Simulation summary

Ti₅Mo [No. 2]; DFT (r2SCAN); elastic shear modulus: 53 GPa; E: 139 GPa
Zr₃BiO [No. 63]; DFT (r2SCAN); elastic shear modulus: 30 GPa; E: 82 GPa
Fe₃Pd₅ (2 2 1) surface [No. 65]; RPBE; DFT-RPBE adsorption energy E_ads of O: -0.006 eV
RbIn3O5 [Pnma]; hybrid DFT (HSE06); mean atomic volume: 15 Å3/atom
Ag2HgGeS4 [Pc]; hybrid DFT (HSE06); calculated direct band gap: 1.56 eV
CaCu5-type SrCu₅ (112̄1) surface; DFT (r2SCAN); surface energy: 1.1 J/m^2
zinc-blende gallium bismide; RPBE (remark: on (110)); electrochemical double layer capacitance per unit area at the RPBE level: 12.1 μF/cm²; PZC (RPBE): -0.75 V
RaIr₂O₆ [No. 162]; DFT (r2SCAN); density: 8.33 g/cm^3; ΔE vs. competing phases: 0 meV/atom; cohesive energy (E_coh): 5.02 eV/atom
ordered GaSb₀.₂₅As₀.₇₅ [No. 215]; a fit to the RPA's screening (on r2SCAN's bands); range-separation parameter of the model dielectric function: 1.18 Å⁻¹
CrB-type tantalum monoboride (1 3 1) surface; r2SCAN+rVV10; surface energy: 4.0 J/m^2
BeGeAs₂ [No. 122]; r2SCAN+rVV10; A({001})/A_total from the Wulff construction: 0.0 %
TaW₃B₄ (1 1 1) surface [No. 25]; PET-MAD, on structures that it relaxed and DFT didn't (remark: on the WB side of (111), next to W); ΔE‡(H₂* dissociation, MLIP//MLIP): 0.23 eV; H₂ dissociation TS energy from a machine-learning potential on structures it optimized: -0.48 eV
YbAuSn [No. 187]; r2SCAN+rVV10; E_f: -0.8 eV/atom
MgCdZn₂Te₄ (0 0 1) surface [No. 121]; DFT (r2SCAN); surface energy: 0.4 J/m^2
HgBeSe2 [P-4m2]; r2SCAN+rVV10; E_f: -0.5 eV/atom
Zn₂GeSiN₄ [No. 31]; hybrid DFT (HSE06); calculated direct band gap: 3.52 eV; density: 5.53 g/cm^3; ΔE vs. competing phases: 41 meV/atom
LaNi₄Si [No. 65]; DFT-LDA; magnetization M: 0.0 Bohr magnetons per atom
SrSmAlO₄ [No. 63]; DFT (r2SCAN) (remark: 4f moments left out); magnetization M: 0.0 Bohr magnetons per atom
La₈ZrTi₇Sb₈O₄₈ [No. 149]; hybrid DFT (HSE06); E_f: -2.7 eV/atom
ZrAl₄C₄ [No. 164]; DFT (PBEsol); magnetization M: 0.0 Bohr magnetons per atom
Fe₈TaO₄(PO₄)₇ [No. 1]; r2SCAN+U; magnetization M: 0.0 Bohr magnetons per atom
Pd₅Se₈ (1 1 1) surface [No. 216]; BEEF-vdW, on RPBE's structures; E_ads(O) from BEEF-vdW: 1.55 eV; ΔE_CO* (BEEF-vdW): -0.93 eV; oxygen adsorption energy minus CO adsorption energy calculated with the BEEF-vdW functional: 2.47 eV
NiSi16N31 [R3]; PBE0; calculated Eg: 3.1 eV
CaRu₂B₂ [No. 139], interstitial B (Bᵢ); DFT (r2SCAN); binding energy of a single interstitial B atom: -0.79 eV; relaxation volume Ω_rel of an interstitial boron atom: -8.5 Å^3; total magnetic moment of the cell with one extra B atom relative to the pristine cell: 0.00 μB
RbNb₄O₆ [No. 123]; DFT (r2SCAN); mean atomic volume: 13 Å3/atom
Pr₄Cu₃Bi₈ [No. 115]; DFT (r2SCAN); E_f: -0.6 eV/atom
La₆RuBi₂ [No. 189]; r2SCAN+rVV10; density: 7.84 g/cm^3; ΔE vs. competing phases: 52 meV/atom; cohesive energy (E_coh): 4.81 eV/atom; density of states at the Fermi level: 0.75 per eV per atom
Ru₂FeSi [No. 225]; DFT (r2SCAN); density: 9.38 g/cm^3; ΔE vs. competing phases: -75 meV/atom; cohesive energy (E_coh): 5.94 eV/atom; density of states at the Fermi level: 0.51 per eV per atom
perovskite RbUO₃; DFT (r2SCAN); maximum local magnetic moment: 0.93 μB; magnetic polarization J: 0.00 T; ferromagnetic stabilization energy relative to the lowest competing magnetic order: -15 meV per magnetic atom [lab value: ordered moment 0.2 μB (for U, roughly, at a low temperature, by neutron diffraction, on a powder)]
Ca₃Ga₄ [No. 71]; DFT (r2SCAN); bulk modulus B: 39 GPa
ZnAlAsSe [No. 31]; r2SCAN+rVV10; mean atomic volume: 23 Å3/atom
ordered Hg₀.₇₅Zn₀.₂₅Se [No. 121], interstitial Zn (Znᵢ); r2SCAN+rVV10 (remark: with the framework broken); binding energy of a single interstitial Zn atom: -0.92 eV